r2SCAN+D3(BJ) predicts that HfZrSe2Te2 (space group P-3m1) has a lattice parameter a of 3.874 angstrom and a c lattice constant of 26.02 angstrom.

DFT (r2SCAN) gives Y5ScN6 (space group C2/m) a lattice parameter a of 5.923 angstrom, a unit-cell parameter b of 10.26 angstrom, a c lattice constant of 5.920 angstrom, a density ρ of 5.616 g cm⁻³, a ⟨dNN⟩ of 2.383 angstrom and a β (conventional cell) of 109.5 °.

DFT (r2SCAN) predicts that Ca3InN3 (space group P63/m) has a lattice parameter a of 7.420 angstrom and a c lattice constant of 5.046 angstrom.

DFT (r2SCAN) gives Ga at the Cd position (GaCd) (site 2 of 2) in ordered Cd0.75Zn0.25S (space group P-4m2) (1-in-12 replacement) a lattice parameter a of 4.048 angstrom, a c lattice constant of 11.58 angstrom, an avg. dopant–NN distance (4 neighbors) of 2.361 angstrom and a relative change in mean atomic volume of -0.367 %.

DFT (r2SCAN) predicts that Y2Sc3InN6 (space group P4mm) has a lattice parameter a of 3.307 angstrom and a c lattice constant of 14.03 angstrom.

DFT (r2SCAN) predicts that Hf substituting for Ca (3-fold site) in Ca5Au2 (space group P-1) (1 in 20) has a lattice parameter a of 6.837 angstrom, a unit-cell parameter b of 7.679 angstrom, a c lattice constant of 8.915 angstrom, an avg. dopant–NN distance (3 neighbors) of 2.781 angstrom and a relative change in mean atomic volume of -2.055 %.

DFT (r2SCAN) gives Be at the Sn position (BeSn) in A15 Nb3Sn (space group Pm-3n) (1-in-8 replacement) a lattice parameter a of 5.277 angstrom, an avg. dopant–NN distance (12 neighbors) of 2.832 angstrom and a relative change in mean atomic volume of -1.567 %.

r2SCAN+rVV10 predicts that SrPb2O2Cl2 (space group C2/m) has a lattice parameter a of 13.25 angstrom, a unit-cell parameter b of 3.880 angstrom, a c lattice constant of 8.109 angstrom, a density ρ of 6.025 g cm⁻³, a ⟨dNN⟩ of 2.463 angstrom and a β (conventional cell) of 126.9 °.

DFT (r2SCAN) predicts that C at the N position (CN) (next to 3 Hf and 3 Nb) in Hf2NbCr2N5 (space group R3m) (1-in-20 replacement) has a lattice parameter a of 3.107 angstrom, a c lattice constant of 37.61 angstrom, an avg. dopant–NN distance (6 neighbors) of 2.156 angstrom and a relative change in mean atomic volume of 0.367 %.

DFT (r2SCAN) gives K2Pb2AsSb (space group P3m1) a lattice parameter a of 4.452 angstrom and a c lattice constant of 12.52 angstrom.

DFT (r2SCAN) gives ordered Zr0.5Ti0.5Si2 (space group Pmma) a lattice parameter a of 3.620 angstrom, a unit-cell parameter b of 3.609 angstrom, a c lattice constant of 14.19 angstrom, a density ρ of 4.503 g cm⁻³, a ⟨dNN⟩ of 2.531 angstrom and a minimum distance between any two atoms of 2.365 angstrom.

r2SCAN+D3(BJ) gives PdNb2S6 (space group C2/m) a lattice parameter a of 11.80 angstrom, a unit-cell parameter b of 3.275 angstrom and a c lattice constant of 9.949 angstrom.

DFT-PBEsol predicts that a slab model of the (100) surface of Ta6Nb (approximately 10 Å thick, {210} in cubic notation) has a lattice parameter a of 3.278 angstrom, a unit-cell parameter b of 7.336 angstrom, a ⟨dNN⟩ of 2.749 angstrom and an out-of-plane distance between the outermost atoms of 8.937 angstrom.

DFT (r2SCAN) predicts that Pd12Au3Sb (space group P4/mmm) has a lattice parameter a of 4.008 angstrom and a c lattice constant of 15.63 angstrom.

DFT (r2SCAN) predicts that Ti2CuH2 (space group I4/mmm) has a lattice parameter a of 3.134 angstrom and a c lattice constant of 10.16 angstrom.

DFT (r2SCAN) gives C at the N position (CN) in willemite-II Si3N4 (1-in-16 replacement) a lattice parameter a of 6.469 angstrom, an avg. dopant–NN distance (3 neighbors) of 1.822 angstrom and a relative change in mean atomic volume of 1.244 %.

DFT (r2SCAN) predicts that cotunnite-type CaF2 has a lattice parameter a of 5.937 angstrom, a unit-cell parameter b of 3.565 angstrom and a c lattice constant of 6.996 angstrom. Measurements on it find a = 6.018, b = 3.614, c = 7.023 Å (single crystal, single-crystal X-ray diffraction, on the paper's own axes).

DFT (r2SCAN) gives Cs2TeO2F4 (space group C2/m) a lattice parameter a of 10.97 angstrom, a unit-cell parameter b of 6.293 angstrom and a c lattice constant of 5.062 angstrom.

DFT-PBEsol predicts that rhombohedral BaTiO3 has a lattice parameter a of 5.635 angstrom and a c lattice constant of 6.925 angstrom. As measured, it has a = 5.654, c = 6.954 Å (diffraction).

DFT (r2SCAN) gives K2Ca2PAs (space group P4mm) a lattice parameter a of 5.058 angstrom and a c lattice constant of 7.575 angstrom.

DFT (r2SCAN) predicts that Li at the Mg position (LiMg) in CsK3Mg2Pb2 (space group Pm) (1-in-8 replacement) has a lattice parameter a of 7.094 angstrom, a unit-cell parameter b of 6.635 angstrom, a c lattice constant of 7.428 angstrom, an avg. dopant–NN distance (2 neighbors) of 2.828 angstrom and a relative change in mean atomic volume of -0.210 %.

hybrid DFT (HSE06) gives MgHgZnTe3 (space group Cm) a lattice parameter a of 14.97 angstrom, a unit-cell parameter b of 4.516 angstrom, a c lattice constant of 6.398 angstrom, a density ρ of 5.715 g cm⁻³, a ⟨dNN⟩ of 2.715 angstrom and a β (conventional cell) of 115.2 °.

DFT (r2SCAN) predicts that Ag substituting for Zn (next to 4 Te) in Zn3STe2 (space group C222) (1 in 12) has a lattice parameter a of 4.197 angstrom, a unit-cell parameter b of 6.996 angstrom, a c lattice constant of 9.490 angstrom, an avg. dopant–NN distance (4 neighbors) of 2.734 angstrom and a relative change in mean atomic volume of 0.609 %.

DFT (r2SCAN) predicts that Si at the Bi position (SiBi) in Cu2BiO4 (space group C2/c) (1-in-4 replacement) has a lattice parameter a of 8.142 angstrom, a unit-cell parameter b of 9.865 angstrom, a c lattice constant of 5.525 angstrom, an avg. dopant–NN distance (8 neighbors) of 2.097 angstrom and a relative change in mean atomic volume of -5.279 %.